First-principles data

| formula | space group | system | theory | remark | calculated band gap [eV] | experiment |
|---|---|---|---|---|---|---|
| ordered Hf0.5Zr0.5O2 (010) | P21/m | 7.1 Å film | PBE0@PBE | - | 6.30 | - |
| cinnabar HgTe | P3121 | (10-10) surface, 6.5 Å film | HSE06@PBE | - | 1.05 | bulk HgTe (phase not stated): band gap = 0.0 eV (zero-gap material) |
| ordered MgSe0.4Te0.6 | C2/m | - | PBE0@PBE | - | 2.16 | - |
| YSbI6 | R3 | - | HSE06@PBE | - | 3.36 | - |
| ordered ZnSe0.5S0.5 | P-4m2 | - | RPBE | - | 1.51 | - |
| BiSeCl (010) | Pnma | 8.3 Å film | DFT-PBE | - | 2.06 | - |
| GaPO4 (100) | I-4 | 9.9 Å film | WC | - | 3.31 | bulk GaPO4 (P3121): band gap = 7.1 eV |
| zinc-blende CdTe | F-43m | - | GLLB-SC | - | 1.45 | band gap = 1.56 eV (0 K) |
| alpha-GeTe (11-20) | R3m | 8.3 Å film | DFT-r2SCAN | - | 0.68 | bulk GeTe (R3m): optical gap = 0.5 eV |
| BiSbTe3 | C2/m | two-dimensional (2D) nanosheet, 2 layers | HSE06@PBE | - | 0.72 | - |
| ordered Al0.125Ga0.875N | F-43m | - | HSE06@PBE | - | 3.04 | - |
| GeP | C2/m | sheet, 1 layer | HSE06@PBE | - | 2.33 | bulk GeP (C2/m): band gap = 0.9 eV |
| GeSiO4 | Cmmm | (100) surface, 12.1 Å film | SCAN | - | 3.52 | - |
| SnSeS | - | slab model of the (110) surface, about 8 Å thick ({100} on the underlying cubic axes), with Te for the outermost S | DFT-PBE | - | 0.39 | - |
| TiMoN2O2 (001) | C2/m | 18.9 Å film | DFT-PBEsol | - | 1.32 | - |
| H5As2PO10 | P-1 | - | PBE0@PBE | - | 6.71 | - |
| Al3NP2 | P3m1 | - | PBE+D3(BJ) | doubtful: the gap is so narrow that the bands may be crossed or inverted | 0.07 | - |
| CdHg2Te3 | - | slab model of the (010) surface, about 14 Å thick ({110} on the underlying cubic axes) | DFT-HSE06 | - | 1.27 | - |
| CuAlTe2 | R-3m | (11-20) surface, 6.0 Å film | DFT-PBE | - | 0.00 | bulk CuAlTe2 (I-42d): band gap = 2.06 eV (approximate) |
| Cd5S3SeTe | R3m | (11-20) surface, 6.4 Å film | DFT-PBEsol | - | 1.54 | - |
| 3R-MoTe2 | - | two-dimensional (2D) nanosheet, 2 layers | DFT (LDA) | - | 1.01 | MoTe2 (P63/mmc): optical gap = 1.1 eV (monolayer, direct) |
| TiSi2O6 | C2 | - | DFT-HSE06 | - | 5.87 | - |
| ordered AlP0.2As0.8 (11-20) | R3m | 4.0 Å film | WC | - | 1.95 | - |
| Mg2AsCl | R3m | - | DFT-PBE | - | 0.00 | - |